Computed values

- cesium thallium fluoride Cs2Tl7F9 (R3): DFT (r2SCAN) calculated E_gap 3.59 eV
- potassium tantalum vanadium oxide KTaV2O8 (P-3m1): DFT (r2SCAN) calculated E_gap 2.93 eV
- cerium rhodium phosphide CeRh2P2 (P4/nmm): DFT (r2SCAN) calculated E_gap 0.00 eV
- Ti5SiSb2 (I4/mcm): DFT-PBE calculated E_gap 0.00 eV
- VMnNi2As2 (P-4m2): DFT (r2SCAN) calculated E_gap 0.00 eV
- sodium beryllium fluoride NaBeF3 (P2_1/c): hybrid DFT (HSE06) calculated E_gap 9.66 eV
- cesium palladium fluoride CsPdF3 (I4/mcm), nonmagnetic calculation: r²SCAN+rVV10 calculated E_gap 0.00 eV
- Sc4Ir5In intermetallic (P4/m): DFT-PBE calculated E_gap 0.00 eV
- barium vanadium chloride BaV2Cl6 (P-31m): r²SCAN+U calculated E_gap 3.12 eV
- rubidium tantalum sulfide RbTaS3 (P6_3/mmc): HSEsol calculated E_gap 0.00 eV
- Cs4PdPb4 intermetallic (C2/c): hybrid DFT (HSE06) calculated E_gap 0.93 eV
- tantalum carbide Ta7C6 (R-3): DFT-PBE calculated E_gap 0.00 eV
- rock-salt NaF (Fm-3m): an optimally tuned hybrid calculated E_gap 12.57 eV; vs measured: band gap 11.5 eV
- ScCo (Pm-3m): DFT-PBE calculated E_gap 0.00 eV; vs measured: band gap 0 eV (CsCl type, a metal, no gap)
- KCH3 (P63mc): DFT (r2SCAN) calculated E_gap 2.77 eV
- barium tantalum selenide BaTaSe3 (P6_3/mmc): HSEsol calculated E_gap 0.00 eV
- CdP4 (P21/c): hybrid DFT (HSE06) calculated E_gap 1.03 eV; vs measured: band gap 0.91 eV
- silver tungsten sulfide Ag2WS4 (I-42m): r²SCANh calculated E_gap 2.05 eV
- In4SbAs3 (I-42m): hybrid DFT (HSE06) calculated E_gap 0.21 eV
- Tl4SiS4 (I-4): DFT-PBE calculated E_gap 1.60 eV; vs measured: Tl4SiS4 (phase not stated): band gap 2.2 eV
- potassium copper manganese chloride K2CuMnCl6 (Pbam): hybrid DFT (HSE06) calculated E_gap 0.37 eV
- Zr(HPO3)2 (P-3): hybrid DFT (HSE06) calculated E_gap 6.22 eV
- lanthanum selenide La2Se3 (Pnma): hybrid DFT (HSE06) calculated E_gap 1.32 eV; vs measured: La2Se3 (I-43d): band gap 2.3 eV
- Pd2SeS4 (Cmcm): hybrid DFT (HSE06) calculated E_gap 0.54 eV
- LiMnGeF7 (Pnn2): hybrid DFT (HSE06) calculated E_gap 4.98 eV
- LiLaB2O5 (C2): hybrid DFT (HSE06) calculated E_gap 6.86 eV
- CsRbTc2I6 (Fm-3m): DFT (r2SCAN) calculated E_gap 1.23 eV
- forsterite (Mg2SiO4): an optimally tuned hybrid calculated E_gap 8.65 eV; vs measured: band gap 8.8 eV (forsterite)
- B2Te2O7 (C2): hybrid DFT (HSE06) calculated E_gap 5.14 eV
- marcasite LiO2 (Pnnm): r²SCANh calculated E_gap 1.79 eV
- yttrium fluoride YF2 (Fm-3m): DFT-PBE calculated E_gap 0.00 eV
- Ba2SrF6 (P-62m): hybrid DFT (HSE06) calculated E_gap 8.35 eV